TaOI<sub>2</sub> (C2/m) by r2SCAN+rVV10 (remark: without LO-TO splitting) → ω<sub>max</sub>(Γ) 401 1/cm
calcium tin oxide CaSnO<sub>3</sub> (R3c) by r²SCAN (remark: without LO-TO splitting) → ω<sub>max</sub>(Γ) 736 1/cm
ZrTiGeO6 (P312) by r²SCAN (remark: without LO-TO splitting) → ω<sub>max</sub>(Γ) 753 1/cm
ZnSO4 (Pnma) by r²SCAN (remark: without LO-TO splitting) → ω<sub>max</sub>(Γ) 1213 1/cm
Li<sub>2</sub>SiF<sub>6</sub> (Immm) by r2SCAN+rVV10 (remark: without LO-TO splitting) → ω<sub>max</sub>(Γ) 768 1/cm
LiBr2 (I4/mmm) by r2SCAN+rVV10 (remark: without LO-TO splitting) → ω<sub>max</sub>(Γ) 297 1/cm
bismuth oxide Bi<sub>4</sub>O<sub>7</sub> (P-1) by r2SCAN+rVV10 (remark: without LO-TO splitting) → ω<sub>max</sub>(Γ) 657 1/cm
BeB<sub>2</sub>S<sub>4</sub> (P4<sub>2</sub>/m) by r²SCAN (remark: without LO-TO splitting) → ω<sub>max</sub>(Γ) 970 1/cm
Zn<sub>2</sub>(TeO<sub>3</sub>)Cl<sub>2</sub> (Pccn) by r2SCAN+D4 (remark: without LO-TO splitting) → ω<sub>max</sub>(Γ) 798 1/cm
potassium uranium zirconium oxide K<sub>2</sub>UZrO<sub>6</sub> (Fm-3m) by GGA-PBEsol (remark: without LO-TO splitting) → ω<sub>max</sub>(Γ) 828 1/cm
K3Ag2Cl5 (Imm2) by r2SCAN+rVV10 (remark: without LO-TO splitting) → ω<sub>max</sub>(Γ) 206 1/cm
LiCdPS4 (I-4) by r²SCAN (remark: without LO-TO splitting) → ω<sub>max</sub>(Γ) 550 1/cm
LiScSe2 (I41/amd) by r2SCAN+rVV10 (remark: without LO-TO splitting) → ω<sub>max</sub>(Γ) 254 1/cm
Na2UO4 (Cmmm) by r²SCAN (remark: without LO-TO splitting) → ω<sub>max</sub>(Γ) 690 1/cm
zinc-blende CuI by r²SCAN (remark: without LO-TO splitting) → ω<sub>max</sub>(Γ) 130 1/cm [experimental value: highest zone-centre phonon = 126 cm⁻¹ (300 K, inelastic neutron scattering)]
NbO<sub>2</sub>I (Ama2) by r2SCAN+rVV10 (remark: without LO-TO splitting) → ω<sub>max</sub>(Γ) 766 1/cm
Pb<sub>2</sub>(BO<sub>3</sub>)F (Cm) by r²SCAN (remark: without LO-TO splitting) → ω<sub>max</sub>(Γ) 1255 1/cm
bismuth tantalum oxide BiTaO<sub>4</sub> (C2/c) by GGA-PBEsol (remark: without LO-TO splitting) → ω<sub>max</sub>(Γ) 748 1/cm
rock-salt AgI by r2SCAN+rVV10 (remark: without LO-TO splitting) → ω<sub>max</sub>(Γ) 67 1/cm [experimental value: AgI (P63mc): highest zone-centre phonon = 112 cm⁻¹ (nanostructure, Raman scattering)]
Y2Te5O13 (P-1) by r2SCAN+rVV10 (remark: without LO-TO splitting) → ω<sub>max</sub>(Γ) 821 1/cm
Nb<sub>2</sub>O<sub>4</sub>(TeO<sub>3</sub>) (P2<sub>1</sub>2<sub>1</sub>2<sub>1</sub>) by r2SCAN+D4 (remark: without LO-TO splitting) → ω<sub>max</sub>(Γ) 931 1/cm
Be(BF<sub>4</sub>)F (Cc) by r2SCAN+rVV10 (remark: without LO-TO splitting) → ω<sub>max</sub>(Γ) 1323 1/cm
NaOH·H2O (Cc) by r²SCAN (remark: without LO-TO splitting) → ω<sub>max</sub>(Γ) 3762 1/cm
NaSi2BO6 (P43) by GGA-PBEsol (remark: without LO-TO splitting) → ω<sub>max</sub>(Γ) 1170 1/cm